Within r2SCAN-L, ε-FeSi (space group P213) is found to have a lattice parameter a of 4.426 Å. Experimentally, FeSi (P213) has a = 4.486 Å (B20 cubic chiral, single crystal, 300 K, single-crystal X-ray diffraction).
Within r2SCAN+rVV10, NaB₁₅ (space group Imma) is found to have a lattice parameter a of 5.831 Å, a cell length b of 10.255 Å and a length of lattice vector c of 8.417 Å. As measured, NaB15 (Imma) has a = 5.847, b = 10.298, c = 8.415 Å (diffraction, on the paper's own axes).
CaFe4Sb12 (space group Im-3) was studied in r2SCAN meta-GGA, where its lattice parameter a equals 9.204 Å. When it is measured, a = 9.162 Å (filled skutterudite).
Within r2SCAN+D3, NiB (space group Cmcm) is found to have a lattice parameter a of 2.899 Å, a cell length b of 7.285 Å and a length of lattice vector c of 2.952 Å. Experiment gives NiB (Cmcm) a = 2.925, b = 7.396, c = 2.966 Å (diffraction, on the paper's own axes).
monoclinic B₂S₃ (space group P2₁/c) was studied in r2SCAN-L, where its lattice parameter a equals 4.097 Å, its cell length b equals 10.801 Å, its length of lattice vector c equals 18.961 Å and its β equals 96.73 deg.
Within revTPSS, rhombohedral As is found to have a lattice parameter a of 3.775 Å and a length of lattice vector c of 10.420 Å. Experiment gives it a = 3.768, c = 10.574 Å (arsenic type).
trigonal CsNO₃ was studied in revPBE+D3, where its lattice parameter a equals 11.229 Å and its length of lattice vector c equals 7.939 Å. When CsNO3 (P31) is measured, a = 10.95, c = 7.716 Å (II (trigonal), 298 K).
CdCl2-type NiI₂ (space group R3̄m) was studied in r2SCAN0, where its lattice parameter a equals 3.977 Å and its length of lattice vector c equals 20.929 Å. In the lab, it shows a = 3.922, c = 19.808 Å (rhombohedral R-3m layered, 300 K, hexagonal setting, neutron diffraction).
Within r2SCAN+D3, Tl₄CdI₆ (space group P4/mnc) is found to have a lattice parameter a of 9.151 Å and a length of lattice vector c of 9.739 Å. In experiments on it, a = 9.232, c = 9.601 Å (293 K, diffraction).
Within HSE06 hybrid DFT, Ru2VGe (space group Fm-3m) is found to have a lattice parameter a of 5.966 Å.
Within revPBE, TbB4 (space group P4/mbm) is found to have a lattice parameter a of 7.152 Å and a length of lattice vector c of 4.054 Å. When it is measured, a = 7.119, c = 4.029 Å (tetragonal).
Within rVV10, σ-Ta2Al (space group P42/mnm) is found to have a lattice parameter a of 9.976 Å and a length of lattice vector c of 5.244 Å. In the lab, Ta2Al (P42/mnm) shows a = 9.828, c = 5.232 Å (Nb2Al type).